DFT results

crystal & symmetry & case & functional & remark & result & lab value \\
\hline
ordered In$_{0.5}$Ga$_{0.5}$As$_{0.5}$P$_{0.5}$ & No. 156 & - & DFT-PBE & - & density 4.804 g/cm³; mean distance to the nearest neighbour 2.465 Å; lattice constant a 4.129 Å; lattice constant c 6.799 Å; mean distance from the P site to its 4 nearest neighbours 2.513 Å & - \\
CuSeS & No. 29 & (001) biaxial strain, ε = +3% & DFT-PBE & - & longest distance from Se to its first shell of neighbours 2.217 Å; strain normal to the (001) plane -3.012 % & - \\
Ba$_2$LaFe$_3$O$_9$ & No. 164 & pressurized to 2.5 GPa & DFT (LDA) & - & density of states within about 0.4 eV of the Fermi level 0.340 states/eV per atom; spin polarisation near the Fermi level -48.87 %; largest spin moment on one atom 2.562 μB & - \\
MgSiAs2O8 & Amm2 & - & HSE06@PBE & - & calculated band gap 4.2 eV & - \\
GeSiN$_2$O & No. 4 & (010) biaxial strain, ε = +0.75% & DFT-PBEsol & - & volume 13 Å³ per atom & - \\
Pb$_3$Ti$_2$SnO$_9$ & No. 99 & - & DFT (LDA) & doubtful: it includes the strain energy of another functional's geometry & formation energy -2.2 eV per atom & - \\
ordered Ta$_{0.5}$Nb$_{0.5}$W & No. 12 & 67% unlike-species pairs, C2/m ordering & revPBE & - & density of states within about 0.4 eV of the Fermi level 0.699 states/eV per atom & - \\
Ta$_2$O$_5$ & No. 65 & (001) biaxial strain, ε = -1% & PET-OMat-S+D3(BJ) (machine-learned potential) & - & volume 14 Å³ per atom & unstrained Ta2O5 (Pmmm): volume = 12.73 Å³/atom (diffraction) \\
hcp Li & - & (11$\bar{2}$0) biaxial strain, ε = +2.4% & MEAM (force field) & without LO-TO splitting & highest zone-center phonon 238 cm⁻¹ & - \\
InBr & - & two-dimensional structure & DFT (LDA) & - & electron affinity 2.8 eV & - \\
Sr2WO5 & Pnma & +3% biaxial strain in the (001) plane & DFT-PBE & - & lattice constant a 7.550 Å; lattice constant b 5.768 Å; lattice constant c 10.76 Å; density 6.225 g/cm³; mean distance to the nearest neighbour 2.064 Å; shortest distance from O to its first shell of neighbours 1.844 Å & - \\
K$_4$BeP$_2$ & No. 166 & - & HSE06@PBE & - & calculated band gap 1.8 eV & - \\
HfTi$_4$NbC$_6$ & No. 156 & - & PET-MAD-S 1.6 (machine-learned potential) & - & formation energy -1.0 eV per atom & - \\
PbTiSb2 & R3m & - & vdW-DF-cx & - & formation energy 0.2 eV per atom & - \\
V2Fe3CoGa2 & R3m & - & MACE-MPA-0 (machine-learned potential) & - & volume 12 Å³ per atom & - \\
YCI & - & two-dimensional structure, ε$_{xx}$ = +3%, other strain components zero, x ∥ shortest lattice vector & DFT-PBE & - & work function 4.4 eV & - \\
W3Mo5N8 & P-3m1 & - & revTPSS & - & density of states within about 0.4 eV of the Fermi level 0.373 states/eV per atom & - \\
CaIn$_2$Se$_4$ & No. 121 & - & MACE-MPA-0 (machine-learned potential) & - & volume 33 Å³ per atom & - \\
SnSi$_2$Ge$_3$ & No. 156 & (0001) biaxial strain, ε = +2% & PET-OMAD-S (machine-learned potential) & - & energy relative to the unstrained cell 7.445 meV/atom; mean in-plane stress, positive in tension 2.468 GPa & - \\
PtPdS4 & - & sheet, +1.5% biaxial strain in its plane & DFT-PBEsol & - & mean distance to the nearest neighbour 2.380 Å; height between the outermost atoms 2.387 Å; shortest distance from Pt to its first shell of neighbours 2.378 Å; longest distance from Pt to its first shell of neighbours 2.381 Å & - \\
reidite (ZrSiO$_4$) & - & (001) in-plane biaxial strain of +1%, no out-of-plane cell relaxation & rigid-ion Morse (force field) & - & energy relative to the unstrained cell 4.370 meV/atom; mean in-plane stress, positive in tension 6.860 GPa & - \\
BeSeO$_4$ & No. 82 & fixed BeSO$_4$ cell & r2SCANh & - & calculated smallest direct gap 6.655 eV & - \\
NbTiSe3Te & P3m1 & +0.75% biaxial strain in the (0001) plane & r2SCAN+rVV10 & - & volume 24 Å³ per atom & - \\
SnGeS2 & P4/mmm & - & DFT-PBEsol & - & volume 21 Å³ per atom & - \\